| formula | symmetry | case | theory | remark | theoretical maximum gap around the Fermi energy [eV] | theoretical HOMO-LUMO gap [eV] | observed |
|---|---|---|---|---|---|---|---|
| Sc2In2AlN5 | R-3m | Ti substituting for Sc, 1 in 8 | r²SCAN | doubtful: the moment doesn't fit the electron count, so bands are partly filled on this k-mesh | 1.487 | 0.000 | - |
| chalcopyrite silver gallium selenide | No. 122 | tin-on-gallium substitution (Sn_Ga), on 1 of 8 sublattice sites | r²SCAN+rVV10 | - | 0.446 | 0.000 | undoped AgGaSe2 (chalcopyrite, I-42d): band gap = 1.83 eV (300 K) |
| AlIn2N7Sc4 | No. 8 | neutral nitrogen vacancy (V_N) (site 7 of 7), calculated in a cell of 42 atoms | HSE06 | - | 1.710 | 0.000 | - |
| AlGaInSb3 | No. 8 | - | r²SCAN+rVV10 | - | 0.679 | 0.679 | - |
| ordered CdS0.25Te0.75 | No. 25 | chlorine-on-sulfur substitution (Cl_S), on 1 of 4 sublattice sites | r²SCAN | - | 0.908 | 0.000 | - |
| ordered In0.5Al0.5P | No. 25 | neutral oxygen in an interstitial position (O_i), calculated in a cell of 24 atoms | PBEsol | - | 1.270 | 1.270 | In0.5Al0.5P (zincblende random alloy, F-43m): smallest direct gap = 2.6 eV (film, low-temperature optical absorption) |
| diamond cubic silicon | - | - | DD-r²SCANH | - | 1.172 | 1.172 | band gap = 1.1 eV (diamond cubic) |
| GeN8Y6Zn | No. 111 | neutral nitrogen vacancy (V_N) (next to 3 Y and 1 Zn), calculated in a cell of 32 atoms | HSE06 | - | 0.512 | 0.000 | - |